WC-type NbN, neutral boron in an interstitial position (B_i), 36-atom supercell, N-rich conditions | PET-MAD-S 1.6 (machine-learned potential) | formation energy 3.8 eV
zinc-blende CdSe (F-43m, cubic) | bond-order (force field) | Hill shear modulus 18.51 GPa | Hill Young's modulus E_H 49.69 GPa | elastic constant C11 70.57 GPa | elastic constant C12 43.51 GPa | elastic constant C44 22.83 GPa | Poisson's ratio (Hill) 0.342 [expt.: CdSe (F-43m): Young's modulus 53 GPa (film, on GaSb (211)B substrate, nanoindentation); CdSe (P63mc): shear modulus 15.29 GPa (polycrystal, 295 K, from pulse-echo speeds of sound), Poisson's ratio 0.37]
rock-salt PbTe (Fm-3m, cubic) | DFT (LDA) (remark: doubtful: it includes the strain energy of another functional's geometry) | heat of formation -0.4 eV per atom [expt.: formation enthalpy -70.7 kJ/mol (298 K)]
(100)-oriented orthorhombic MnFePdNi surface (Ama2, orthorhombic), 6.5 Å thick layer | DFT (PBE) | density of states N(E) averaged over approximately E_F ± 0.2 eV 0.885 states/eV per atom | spin polarization near the Fermi level -67.71 % | largest local spin magnetic moment μ_spin 3.796 Bohr magnetons